DFT results

Pt₃Pd₃GeSi₂ [P6̄2m], (0001) plane strained biaxially by +3.6%, remaining dimensions unchanged by DFT-PBE → density of states within about 0.2 eV of the Fermi level 0.207 states/eV per atom, energy relative to the unstrained cell 44.53 meV/atom, mean in-plane stress, positive in tension 11.70 GPa
ZrW₂N₃ (zirconium tungsten nitride) [I4/mmm] by DFT-PBE → density of states within about 0.2 eV of the Fermi level 0.520 states/eV per atom
intermetallic Ta₃Ga₂ [P4/mbm] by DFT-PBEsol → density of states within about 0.2 eV of the Fermi level 0.330 states/eV per atom
TiSn₂Se₆ (titanium tin selenide) [C2/m], -1.5% [010] uniaxial strain, lateral dimensions fixed by PBE+D3(BJ) → density of states within about 0.2 eV of the Fermi level 0.307 states/eV per atom, energy relative to the unstrained cell 1.879 meV/atom, uniaxial stress, positive in tension -1.500 GPa
Mn₃Ge (manganese germanide) [Pm3̄m] by DFT (LDA) → density of states within about 0.2 eV of the Fermi level 1.146 states/eV per atom, mean Fermi velocity 1.989 10⁵ m/s, spin polarisation near the Fermi level 63.11 %, largest spin moment on one atom 1.527 μB [measured: ordered moment 0.87 μB (powder, for Mn, saturation magnetisation per Mn)]
intermetallic AgCuAl [P3m1] by DFT-PBE (remark: doubtful: the k-mesh, or the interpolation on it, may be too coarse) → density of states within about 0.2 eV of the Fermi level 0.296 states/eV per atom
intermetallic Ni₂MnGa [Fm3̄m], -1.5% uniaxial deformation along [111] by DFT-PBE → density of states within about 0.2 eV of the Fermi level 0.674 states/eV per atom, mean Fermi velocity 4.214 10⁵ m/s, spin polarisation near the Fermi level -33.04 %, largest spin moment on one atom 3.188 μB [measured: unstrained Ni2MnGa (Fm-3m): ordered moment 3.05 μB (for Mn, 220 K, powder neutron diffraction)]
Pt2CuAl [P4/mmm], +3% uniaxial strain along [110] by DFT-PBE → density of states within about 0.2 eV of the Fermi level 0.182 states/eV per atom, mean Fermi velocity 6.314 10⁵ m/s, energy relative to the unstrained cell 7.704 meV/atom, uniaxial stress, positive in tension 5.500 GPa
TaNbMoP₃ (tantalum niobium molybdenum phosphide) [P3m1], under biaxial strain of +1% in the (0001) plane by DFT-PBEsol → density of states within about 0.2 eV of the Fermi level 0.371 states/eV per atom, energy relative to the unstrained cell 2.553 meV/atom, mean in-plane stress, positive in tension 2.920 GPa
intermetallic Ti₂VCu₃ [P3m1], under 6 GPa pressure by rev-vdW-DF2 → density of states within about 0.2 eV of the Fermi level 0.832 states/eV per atom
WC-type NbN by optB88-vdW → density of states within about 0.2 eV of the Fermi level 0.119 states/eV per atom
CuO (copper oxide) [P6₃mc] by WC → density of states within about 0.2 eV of the Fermi level 1.166 states/eV per atom, mean Fermi velocity 2.199 10⁵ m/s